[r2SCAN+SOC] rhombohedral ZrN (zirconium nitride) (space group R3m): density of states N(E) averaged over approximately EF ± 0.2 eV = 0.103 states/eV per atom
[HSE] trigonal W3VC2Si2 (space group P3m1), constrained to the W3TiC2Si2 lattice: density of states N(E) averaged over approximately EF ± 0.2 eV = 0.415 states/eV per atom
[DFT-LDA] cubic Hf3ZrO (space group Pm-3m): density of states N(E) averaged over approximately EF ± 0.2 eV = 0.644 states/eV per atom, G_Hill = 81.45 GPa, Hill-averaged Young's modulus = 208.0 GPa, C11 = 241.7 GPa, C12 = 111.8 GPa, C44 = 94.77 GPa
[PBEsol+D3] tetragonal CaMgAu2Si (space group I-4m2), constrained to the CaMgAu2Al lattice: density of states N(E) averaged over approximately EF ± 0.2 eV = 0.525 states/eV per atom
[r²SCAN] tetragonal HgHf2Ti (space group P4/mmm) (remark: doubtful): density of states N(E) averaged over approximately EF ± 0.2 eV = 0.992 states/eV per atom
[WC] Ag2ScPd2 (space group C2/m): density of states N(E) averaged over approximately EF ± 0.2 eV = 0.507 states/eV per atom
[optB88-vdW] black P (space group Cmce), +4.5% shear strain between [100] and [001]: density of states N(E) averaged over approximately EF ± 0.2 eV = 0.025 states/eV per atom, strain energy = 7.277 meV/atom, tangential stress = 2.600 GPa
[rev-vdW-DF2] trigonal Sc3Te2Se (space group P-3m1), uniaxial strain ∥ [0001]: -3%: density of states N(E) averaged over approximately EF ± 0.2 eV = 0.746 states/eV per atom, strain energy = 3.595 meV/atom, uniaxial stress σ (positive in tension) = -1.611 GPa
[DFT-LDA] tetragonal Y4AgCd (space group P4/mmm), constrained to the Y4AgIn lattice: density of states N(E) averaged over approximately EF ± 0.2 eV = 1.585 states/eV per atom
[SCAN+rVV10] Ti4PtLi (space group P4/mmm), -2.4% biaxial strain in the (110) plane: density of states N(E) averaged over approximately EF ± 0.2 eV = 0.541 states/eV per atom
[HSE] tetragonal RuRh4Al5 (space group P4/mmm), constrained to the RuCo4Al5 lattice: density of states N(E) averaged over approximately EF ± 0.2 eV = 0.140 states/eV per atom
[DFT-LDA] monoclinic PtAl6 (space group C2/m): density of states N(E) averaged over approximately EF ± 0.2 eV = 0.339 states/eV per atom
[DFT-LDA] L12 Ni3Sn: density of states N(E) averaged over approximately EF ± 0.2 eV = 0.656 states/eV per atom, average Fermi velocity = 1.573 10⁵ m/s
[r²SCAN] tetragonal BaSrSb (space group P4/nmm): density of states N(E) averaged over approximately EF ± 0.2 eV = 1.519 states/eV per atom
[MN15-L] trigonal Nb2CuCS2 (space group P3m1), pressure: 10 GPa: density of states N(E) averaged over approximately EF ± 0.2 eV = 0.243 states/eV per atom
[r2SCAN+D3(BJ)-ATM] rhombohedral HfTi2Se6 (space group R-3): density of states N(E) averaged over approximately EF ± 0.2 eV = 0.113 states/eV per atom
[WC] Hf2NbC2 (space group R-3m): density of states N(E) averaged over approximately EF ± 0.2 eV = 0.668 states/eV per atom
[SCAN+rVV10] orthorhombic HfRhPdCu (space group Pmmm): density of states N(E) averaged over approximately EF ± 0.2 eV = 0.180 states/eV per atom, average Fermi velocity = 3.961 10⁵ m/s
[HSEsol] tetragonal Sr2Cr3As2O2 (space group I-4m2), biaxially strained by -1% in the (001) plane: density of states N(E) averaged over approximately EF ± 0.2 eV = 0.259 states/eV per atom, near-EF spin polarization = 24.65 %, maximum local spin moment = 3.583 μ_B, strain energy = 2.418 meV/atom, mean in-plane stress (negative in compression) = -1.965 GPa; vs measured: unstrained Sr2Cr3As2O2 (I4/mmm): ordered moment 2.19 μB (for Cr, 4 K, neutron powder diffraction)
[DFT-LDA] NiRu3Co4 (space group C222): density of states N(E) averaged over approximately EF ± 0.2 eV = 1.521 states/eV per atom, near-EF spin polarization = -8.32 %, maximum local spin moment = 1.072 μ_B
[r²SCAN] cubic Mg2YAg (space group F-43m): density of states N(E) averaged over approximately EF ± 0.2 eV = 0.535 states/eV per atom, average Fermi velocity = 4.655 10⁵ m/s, intraband plasma frequency ωp (isotropic average) = 3.850 eV, ⟨ρλ⟩ (orientational average) = 18.38 10⁻¹⁶ Ω m²
[OFR2] hexagonal TaMoRu3Rh3 (space group P-6m2): density of states N(E) averaged over approximately EF ± 0.2 eV = 0.835 states/eV per atom
[GGA-PBEsol] hexagonal ZrHf2B6 (space group P6/mmm): density of states N(E) averaged over approximately EF ± 0.2 eV = 0.083 states/eV per atom, G_Hill = 253.0 GPa, Hill-averaged Young's modulus = 573.6 GPa, C11 = 613.9 GPa, C12 = 64.69 GPa, C13 = 131.1 GPa
[rMGGAC] Z phase (TaCrN): density of states N(E) averaged over approximately EF ± 0.2 eV = 0.350 states/eV per atom
[r²SCAN] trigonal RuCo2Ag (space group P3m1), pressure: 6 GPa: density of states N(E) averaged over approximately EF ± 0.2 eV = 0.746 states/eV per atom, average Fermi velocity = 3.642 10⁵ m/s, near-EF spin polarization = -24.91 %, maximum local spin moment = 1.966 μ_B
[GGA-PBEsol] MnP-type palladium monosilicide, biaxially strained by -1% in the (001) plane: density of states N(E) averaged over approximately EF ± 0.2 eV = 0.275 states/eV per atom, strain energy = 2.098 meV/atom, mean in-plane stress (negative in compression) = -2.320 GPa
[LDA (VWN)] rhombohedral Mg4LiAg2 (space group R-3m), constrained to the Mg4PdAg2 lattice: density of states N(E) averaged over approximately EF ± 0.2 eV = 0.368 states/eV per atom
[revTPSS] tetragonal Sn2CuIn (space group P4/mmm): density of states N(E) averaged over approximately EF ± 0.2 eV = 0.433 states/eV per atom, average Fermi velocity = 10.64 10⁵ m/s
[SCAN+rVV10] ZrTiZn4 (space group F-43m): density of states N(E) averaged over approximately EF ± 0.2 eV = 0.401 states/eV per atom, near-EF spin polarization = 9.70 %, maximum local spin moment = 1.259 μ_B
[optPBE-vdW] tetragonal CaCdGe (space group P4/nmm): density of states N(E) averaged over approximately EF ± 0.2 eV = 0.206 states/eV per atom
[HSE] Mo2Ge (space group P-31m) (remark: doubtful: it relaxed to a cell whose proportions differ from the given one's by over 8%): density of states N(E) averaged over approximately EF ± 0.2 eV = 0.387 states/eV per atom
[DFT-LDA] Lu3C2 (space group P-3m1), on the lattice of Y3C2: density of states N(E) averaged over approximately EF ± 0.2 eV = 0.397 states/eV per atom